{"formula": "Pd5PtSi3", "sg": "Cm", "xc": "PBEsol", "density of states within about 0.4 eV of the Fermi level [states/eV per atom]": 0.209}
{"formula": "HfN6Ti4Zr(100)", "sg": "C2/m", "case": "thickness t = 13.8 Å", "xc": "MACE-MPA-0 (machine-learned potential)", "surface energy [J/m2]": 2.55}
{"formula": "HfZr2Se6", "sg": "C2/m", "case": "sheet, 2 layers", "xc": "PBEsol", "electron affinity [eV]": 5.26}
{"formula": "Cu3Au-type HfRh3(111)", "case": "thickness t = 6.8 Å", "xc": "PBE", "surface energy [J/m2]": 2.15}
{"formula": "Ge2Mn3Pd3Si", "sg": "P-62m", "xc": "PBE", "remark": "doubtful: it includes the strain energy of another functional's geometry", "energy of mixing from MnPdGe and MnPdSi in the P-62m structure [meV/atom]": -11.84}
{"formula": "AgCs3O", "sg": "P6_3/mmc", "xc": "r2SCAN", "lattice constant a [Å]": 8.089, "lattice constant c [Å]": 7.196, "density [g/cm³]": 4.256, "mean distance to the nearest neighbour [Å]": 3.073, "mean distance from Ag to its 12 nearest neighbours [Å]": 4.210}
{"formula": "PbCdTe2", "sg": "R3m", "case": "Au substituting for Cd, 1 in 7", "xc": "r²SCAN+D3(BJ)", "lattice constant a [Å]": 4.527, "lattice constant c [Å]": 25.48, "mean distance from the doped site to its 4 nearest neighbours [Å]": 2.693, "change in volume per atom [%]": -1.615}
{"formula": "Hf2S", "sg": "P63/mmc", "case": "neutral S vacancy, 24-atom cell, Hf-rich", "xc": "PBEsol", "formation energy [eV]": 1.06}
{"formula": "AuRbSe", "sg": "Cmcm", "case": "V_Rb (q = 0) center, 24-atom supercell at +1.5% (001) epitaxial strain", "xc": "LDA", "remark": "doubtful: the moment doesn't fit the electron count, so bands are partly filled on this k-mesh", "net spin moment of the cell [μB]": 0.711, "largest spin moment on one atom [μB]": 0.094}
{"formula": "AgInTi2(110)", "sg": "P4mm", "case": "thickness t = 7.0 Å", "xc": "revPBE", "remark": "doubtful: it includes the strain energy of another functional's geometry", "surface energy [J/m2]": 1.07}
{"formula": "ordered MoS1.5Se0.5", "sg": "P-3m1", "xc": "GFN1-xTB (tight binding)", "remark": "doubtful: it relaxed to a cell whose proportions differ from the given one's by over 8%", "computed widest gap near the Fermi level [eV]": 0.806, "computed gap between filled and empty levels [eV]": 0.806, "measured": "MoS1.5Se0.5 (alloy, P63/mmc): optical gap = 1.79 eV (1 layer, photoluminescence)"}
{"formula": "CGe2Si(100)", "sg": "Pmn2_1", "case": "thickness t = 9.3 Å", "xc": "LDA", "remark": "doubtful: it includes the strain energy of another functional's geometry", "surface energy [J/m2]": 1.54}
{"formula": "GaO4ScZn(11-20)", "sg": "R3m", "case": "thickness t = 4.9 Å", "xc": "PBEsol", "ionization potential [eV]": 5.83}
{"formula": "GaAl3Sb2As2", "sg": "Amm2", "case": "neutral Sb interstitial, 32-atom cell, from the pure elements", "xc": "PBEsol", "formation energy [eV]": 3.05}
{"formula": "B2 MgAu", "sg": "Pm-3m", "xc": "PBEsol", "lattice constant a [Å]": 3.255, "density [g/cm³]": 10.65, "mean distance to the nearest neighbour [Å]": 2.819, "mean distance from Au to its 8 nearest neighbours [Å]": 2.819, "measured": "a = 3.259 Å (CsCl type)"}
{"formula": "La2MgNi2", "sg": "P4/mbm", "case": "V_La (q = 0) center, supercell of 30 atoms", "xc": "PBEsol", "density of states within about 0.4 eV of the Fermi level [states/eV per atom]": 0.726}